Computed values

Compound, Space group, Case, Theory, Volume [Å³ per atom], experimental value
LiGaMo2O8, P-1, -, r2SCAN, 13.0, "volume = 12.93 Å³/atom (293 K, diffraction)"
CdZn4Se5, I-4m2, -, r2SCAN, 23.9, -
Ca₃Al₂O₆, P2₁, -, r²SCANh, 13.6, Ca3Al2O6 (Pm-3m): volume = 13.43 Å³/atom (diffraction)
WMn₃B₄, Pm, -, r2SCAN, 9.1, -
Cd4SeS3, Pmn21, -, HSEsol, 25.4, -
Sc₂TaCo₃, Cmmm, -, optB88-vdW, 14.8, -
SiBrCl₂, C2/m, -, r2SCAN, 33.4, -
Ca2Y2Al4O11, Cm, -, r2SCAN, 10.9, -
Ce2Co15Ni2, R-3m, -, r2SCAN, 12.8, -
SrPdPtAs2, P21/c, -, r²SCAN+rVV10, 19.7, -
K₂ZnTe₂, Ibam, -, r²SCAN+rVV10, 34.7, -
Sc₃Mg₄Al, I4/mmm, -, r2SCAN, 22.2, -
Ba2YCu3O7, Pmmm, -, PBEsol, 12.9, volume = 13.30 Å³/atom (diffraction)
Mn₃B, Cmcm, -, r2SCAN, 10.8, -
ThWSi₂, Pnma, -, r2SCAN, 19.0, -
BaHg2Tl, Pnma, no spin, r2SCAN, 31.8, -
PbBi₂O₆, P4₂/mnm, -, HSE06, 14.8, -
YIn₂Sn, P4/mmm, -, r²SCAN+rVV10, 24.6, -
Pt2B, P63/mmc, -, r2SCAN, 12.8, -
BiScTe₃, R3m, -, r²SCAN+rVV10, 32.3, -
CeMgAg, P-62m, -, r2SCAN, 25.6, -
DyIr₂Si₂, P4/nmm, -, r2SCAN, 16.5, -
CaRh₂Si₂, I4/mmm, -, r2SCAN, 16.6, -
BaBeSiO4, Cm, -, r2SCAN, 13.7, -
CaGe₂O₃, Pnma, -, r2SCAN, 15.1, -
HoFe₂B₂, I4/mmm, -, r2SCAN, 11.6, -
ThPtAg, Cmcm, -, r2SCAN, 22.8, -
Ag₃VO₄, C2/c, -, HSE06, 15.4, "volume = 14.55 Å³/atom (153 K, diffraction)"
Ba₃In, P6₃/m, -, revTPSS, 46.0, -
Hf3Te2, I4/mmm, -, rev-vdW-DF2, 24.5, -
AuBr2, P-1, -, r²SCAN+rVV10, 28.3, -
MgTeO3, Pbca, -, r2SCAN, 14.6, -